DFT results

* In₂AlN₃ [#164], uniaxial strain ∥ [0001]: +2.4%, transverse dimensions constant: WC calculated E_g (direct) 0.850 eV
* B₂NP [#156]: PBE0 calculated E_g (direct) 2.685 eV
* LiBC [#194], at p = 6 GPa: PW91 calculated E_g (direct) 1.387 eV
* GaBP₂ [#160]: PBE0@PBE calculated E_g (direct) 2.749 eV
* dolomite CaMgC₂O₆: HSE06@PBE calculated E_g (direct) 7.748 eV
* TiSiC₂ [#156], uniaxial strain ∥ [0001]: +2%, transverse dimensions constant: HSE06 calculated E_g (direct) 1.748 eV
* stishovite (SiO₂) [#136], +2% [100] uniaxial strain: TASK calculated E_g (direct) 7.825 eV [expt.: unstrained SiO2 (P42/mnm): optical gap = 8.75 eV (single crystal, 290 K, optical absorption threshold)]
* rock-salt SrO [Fm-3m], at 6 GPa: HSE06@PBE calculated E_g (direct) 5.025 eV [expt.: SrO (NaCl structure, Fm-3m) at ambient pressure: smallest direct gap = 5.79 eV (2 K, at X)]
* rock-salt CaSe [#225], +1% [001] uniaxial strain: HSE06 calculated E_g (direct) 4.000 eV [expt.: unstrained CaSe (NaCl structure, Fm-3m): smallest direct gap = 4.9 eV (2 K, at X)]
* B1 MgSe: GW (G0W0@LDA) calculated E_g (direct) 3.580 eV [expt.: MgSe (zincblende, F-43m): band gap = 4.0 eV]
* wurtzite AlN [P63mc], -0.75% uniaxial strain along [11-20]: PBE+D2 calculated E_g (direct) 4.237 eV [expt.: unstrained AlN (2H, P63mc): band gap = 6.2 eV (300 K)]
* MgAgAs-type TiPtGe, at p = 6 GPa: HSE06 calculated E_g (direct) 2.721 eV
* 2H-SnS₂ [#164], +2% (0001) biaxial strain, out-of-plane dimension fixed: optB86b-vdW calculated E_g (direct) 1.246 eV [expt.: unstrained SnS2 (CdI2 type (C6), P-3m1): smallest direct gap = 2.88 eV (direct transition, optical absorption)]
* cubic SrCl₂: GW (G0W0@PBE) calculated E_g (direct) 8.119 eV [expt.: band gap = 7.5 eV]
* InAl₂PAs₂ [#156], at the lattice parameters of GaAl₂PAs₂: HSE06@PBE calculated E_g (direct) 2.078 eV
* antifluorite Rb₂S [#225], +0.75% [001] uniaxial strain: HSE06@PBE calculated E_g (direct) 3.273 eV